Simulation summary

Calculations on Cs2HgPtF6 in I4/mmm with r2SCAN+rVV10 yield a formation energy of -2.12 eV per atom.
Calculations on Li2BeF4 in Cmcm with DFT-r2SCAN yield a formation energy of -3.26 eV per atom. Experimentally, Li2BeF4 (R-3) has a formation enthalpy of -2273 kJ/mol (298 K, Kubaschewski's thermochemical tables).
With r2SCAN+U, we obtain for PrMnO3 in Pnma (remark: 4f moments left out) a largest atomic moment of 3.37 μB, a magnetisation of 0.76 T, a size of the spin polarisation at Fermi level of 100 % and a lead of parallel spins over the best other order of 7 meV per magnetic atom.
With DFT-r2SCAN, we obtain for Li2PdO2 in P-4m2 a magnetic moment of 0.00 μB per atom.
Calculations on beryllium silicon nitride (BeSiN2) in Pmc2_1 with DFT-r2SCAN yield a bulk modulus of 241 GPa.
Calculations on Y2MnFeO7 in Imma with r2SCAN+U yield a volume of 11.2 Å³ per atom.
Calculations on ScSeI in P3m1 with DFT-HSE06 yield a calculated least direct gap of 3.29 eV.
With DFT-r2SCAN, we obtain for NpPt15Al4 in P4/m a volume of 15.4 Å³ per atom.
With PBEsol+DMFT at 600 K, paramagnetic, we obtain for 4H-barium ruthenium trioxide in P6_3/mmc a mass enhancement by DMFT of 1.9, an electronic heat capacity coefficient γ by DMFT, per formula unit of 21.1 mJ/(mol K²), a largest instantaneous local moment along one axis by DMFT of 1.73 μB, a paramagnet's largest lasting local moment along one axis by DMFT of 0.8 μB and a paramagnet's gap by DMFT of 0.0 eV.
Calculations on CsKI2Cl2 in I4mm with DFT-HSE06 yield a calculated band gap of 2.87 eV.
With DFT-HSE06, we obtain for TlYSe2 in R-3m a magnetic moment of 0.00 μB per atom.
Calculations on palladous chloride (PdCl2) in P-3m1 with r2SCAN+rVV10 yield a magnetic moment of 0.00 μB per atom.
Calculations on GdRhC6 in P-3m1 with DFT-r2SCAN yield a formation energy of -0.05 eV per atom.
Calculations on Bi2VO5 in Imm2 with r2SCAN+U yield a volume of 14.4 Å³ per atom.
Calculations on Mg2HgF6 in Pmn2_1 with DFT-r2SCAN yield a volume of 12.1 Å³ per atom.
Calculations on Hg2P2Se6 in C2/c with r2SCAN+rVV10 yield a density of 6.11 g/cm³, an energy above competing phases of -33 meV/atom and a cohesive energy of 2.67 eV/atom. In experiments on it, the density is 6.05 g/cm³ (monoclinic, directly measured, not X-ray).
With DFT-r2SCAN, we obtain for RhSi2 in Fm-3m a calculated band gap of 0.00 eV.
Calculations on La2AlO3N in I4mm with DFT-r2SCAN yield a magnetic moment of 0.00 μB per atom.
Calculations on Li4SbS2I3 in P2_1 with r2SCAN+D4 yield a volume of 25.4 Å³ per atom.
Calculations on Cs2AgBi in Cmcm with DFT-HSE06 yield a calculated band gap of 0.00 eV.
Calculations on GdAl3Ge in P3m1 with DFT-r2SCAN yield a volume of 21.8 Å³ per atom.
Calculations on Zr3Pd2CuGa3 in P-62m with DFT-r2SCAN yield a shear modulus of 45 GPa.
With PBE+D3, we obtain for P2O2F4 in Cm a magnetic moment of 0.00 μB per atom.
Calculations on cadmium dihydroxide (Cd(OH)2) in Cmc2_1 with r2SCAN+rVV10 yield a volume of 9.5 Å³ per atom. As measured, Cd(OH)2 (Cm) has a volume of 9.85 Å³/atom (diffraction).
Calculations on Rb3BiV2O8 in P-3m1 with DFT-r2SCAN yield a formation energy of -2.30 eV per atom.
With r2SCAN+U, we obtain for Li2WCl6 in P-1 (remark: the magnetic order is undecided) a largest atomic moment of 1.27 μB, a magnetisation of 0.11 T and a lead of parallel spins over the best other order of 0.0 meV per magnetic atom.
Calculations on Ba2CdP2 in Cmc2_1 with DFT-PBE yield a formation energy of -0.92 eV per atom.
Calculations on NaMn2F6 in Pc with r2SCAN+U (remark: the magnetic order is undecided) yield a largest atomic moment of 3.85 μB, a magnetisation of 0.89 T, a size of the spin polarisation at Fermi level of 100 % and a lead of parallel spins over the best other order of 0.0 meV per magnetic atom.
Calculations on Pd3Sn7Sb2 in P-3m1 with DFT-r2SCAN yield a magnetic moment of 0.00 μB per atom.
With r2SCAN+U, we obtain for Rb10Li4Fe5O20 in Cmc2_1 a volume of 16.9 Å³ per atom.
With r2SCAN+rVV10, we obtain for LaPtSb in F-43m a magnetic moment of 0.00 μB per atom.
Calculations on ScRuP in P-62m with DFT-PBE yield a formation energy of -1.20 eV per atom.